{"formula": "InTe3", "sg": "P-3m1", "xc": "rev-vdW-DF2", "density ρ [g/cc]": 5.79, "energy relative to the most stable decomposition products [meV atom⁻¹]": 94, "total density of states (TDOS) at E_F [per eV per atom]": 0.06}
{"formula": "Hg3MoO6", "sg": "R-3", "xc": "r2SCAN+rVV10", "density ρ [g/cc]": 9.48, "energy relative to the most stable decomposition products [meV atom⁻¹]": 248, "cohesive energy E_c [eV/atom]": 3.43}
{"formula": "FeOCl-type zirconium nitride iodide", "xc": "r2SCAN+rVV10", "V/N [Å^3/atom]": 24.3}
{"formula": "calcite calcium carbonate", "xc": "a hybrid's calculation of manganese's light (HSE06 ΔSCF on r2SCAN+U's structure, scaled to measurement)", "Mn²⁺ emission energy [eV]": 2.05}